Simulation summary

Crystal	Symmetry	System	Functional	Remark	Result	measured
nickel monosilicide	#59	Ga atom occupying a Ni lattice site, 1/16 substitution	r2SCAN	-	length of lattice vector c 4.684 Å; mean distance between the dopant and its 6 nearest neighbours 2.521 Å; atomic volume change ΔΩ/Ω0 2.272 %	-
cadmium iodide	#164	-	r2SCAN+D3(BJ)	doubtful: two programs disagree under rev-vdW-DF2	length of lattice vector c 27.62 Å	-
Ga3AlAs3Sb	R3m	Se substituting for As (site 2 of 3), 1 in 12	r2SCAN	doubtful: two programs disagree under PBEsol	length of lattice vector c 40.11 Å	-
scheelite-type strontium tungstate	-	Pt atom occupying a W lattice site, 25% Pt doping	HSE06	-	length of lattice vector c 11.63 Å; mean distance between the dopant and its 4 nearest neighbours 1.900 Å; atomic volume change ΔΩ/Ω0 -3.943 %	-
Zr4NbAu3	P4/mmm	In substituting for Au (8-fold site), 1 in 12	r2SCAN	doubtful	length of lattice vector c 14.60 Å	-
Ni₂CuAl₄	#8	-	PBEsol	-	length of lattice vector c 14.09 Å; crystallographic density Dx 5.250 g/cm^3; average nearest-neighbor distance 2.489 Å; mean interatomic distance between nickel and its 12 nearest neighbouring atoms 2.607 Å	-
Ga₈Se₅S₃	#156	Si atom occupying a Ga lattice site (site 3 of 8), 12.5% Si doping	r2SCAN+D3(BJ)	doubtful	length of lattice vector c 31.56 Å	-
lead(II,IV) oxide	#135	Lu atom occupying a Pb lattice site (3-fold site), 1/12 substitution	PBEsol	-	length of lattice vector c 6.778 Å; mean distance between the dopant and its 3 nearest neighbours 2.064 Å; atomic volume change ΔΩ/Ω0 -1.488 %	-
SrS₆	#15	-	r2SCAN	doubtful	length of lattice vector c 9.138 Å	-
Pb3Hf2SnO9	P3m1	P substituting for O (site 2 of 3), 1 in 18	r2SCAN	-	length of lattice vector c 7.269 Å; mean distance between the dopant and its 2 nearest neighbours 2.598 Å; atomic volume change ΔΩ/Ω0 2.951 %	-
cupric oxide	#131	Pb atom occupying a Cu lattice site, 12.5% Pb doping	r2SCAN	-	length of lattice vector c 5.204 Å; mean distance between the dopant and its 4 nearest neighbours 2.337 Å; atomic volume change ΔΩ/Ω0 9.081 %	-
Yb₂CdS₄	#141	Bi atom occupying a Cd lattice site, 1/4 substitution	r2SCAN	doubtful	length of lattice vector c 11.19 Å; mean distance between the dopant and its 4 nearest neighbours 2.636 Å	-
laitakarite (Bi4Se3)	R-3m	In substituting for Bi (6-fold site), 1 in 16	r2SCAN+D3(BJ)	doubtful	length of lattice vector c 40.76 Å	-
Cr₂Ga	#139	-	r2SCAN	doubtful	length of lattice vector c 8.459 Å	-
ZrTiZnGa	#22	-	PBEsol	-	length of lattice vector c 7.716 Å; crystallographic density Dx 6.909 g/cm^3; average nearest-neighbor distance 2.827 Å; mean interatomic distance between gallium and its 12 nearest neighbouring atoms 2.859 Å	-
Sb₂SSe₂	#160	As atom occupying a S lattice site, 1/7 substitution	r2SCAN+D3(BJ)	doubtful	length of lattice vector c 28.61 Å	-
LiCa₂NTe	#12	-	HSE06	-	length of lattice vector c 4.266 Å; crystallographic density Dx 3.734 g/cm^3; average nearest-neighbor distance 2.478 Å; mean interatomic distance between lithium and its 2 nearest neighbouring atoms 2.133 Å	-
MgSn₂	#189	-	PBEsol	doubtful	length of lattice vector c 5.188 Å	-
rhombohedral potassium niobate	-	Se atom occupying an O lattice site, 1/21 substitution	r2SCAN	-	length of lattice vector c 7.261 Å; mean distance between the dopant and its 2 nearest neighbours 2.614 Å; atomic volume change ΔΩ/Ω0 10.48 %	-
MgHfBi	#69	-	r2SCAN	-	length of lattice vector c 15.02 Å; crystallographic density Dx 9.466 g/cm^3; average nearest-neighbor distance 3.030 Å; mean interatomic distance between magnesium and its 9 nearest neighbouring atoms 3.121 Å	-
Ba₂Pd₄InSn₃	#21	-	PBEsol	-	length of lattice vector c 10.67 Å	-
YVGe	#129	-	PBEsol	doubtful	length of lattice vector c 7.596 Å	-
Sc₅Pt₄Sn	#123	Hf atom occupying a Sc lattice site (site 3 of 3), 1/20 substitution	r2SCAN	doubtful	length of lattice vector c 17.47 Å	-
tantalum phosphide	#109	-	r2SCAN	doubtful: the k-mesh, or the interpolation on it, may be too coarse	length of lattice vector c 11.44 Å	a = 3.32, c = 11.34 Å (body-centred tetragonal, non-centrosymmetric, single crystal, 300 K, x-ray diffraction)